Simulation summary

According to PBE+U, orthorhombic lithium gold manganese oxide (Li3AuMn2O4) [#70] has a lattice constant a of 6.705 Å, a lattice constant b of 7.629 Å and a lattice constant c of 19.26 Å.

In the lab, Ni5La (P6/mmm) shows a = 5.016 Å (295 K, neutron powder diffraction) and a density of 8.3 g/cm³. At the DFT-PBEsol level, CaCu5-type Ni5La shows a lattice constant a of 4.914 Å, a lattice constant c of 3.918 Å, a density of 8.761 g/cm³, a mean distance to the nearest neighbour of 2.489 Å, a shortest distance from Ni to its first shell of neighbours of 2.419 Å and a longest distance from Ni to its first shell of neighbours of 2.457 Å.

At the DFT-PBE level, orthorhombic Ba2OI2 [#65] shows a lattice constant a of 6.189 Å, a lattice constant b of 14.99 Å, a lattice constant c of 3.891 Å, a density of 5.007 g/cm³, a mean distance to the nearest neighbour of 3.064 Å and a shortest distance from Ba to its first shell of neighbours of 2.625 Å.

At the PBE+U level, orthorhombic InMn2AsO6 [#63] shows a lattice constant a of 8.435 Å, a lattice constant b of 12.70 Å and a lattice constant c of 5.697 Å.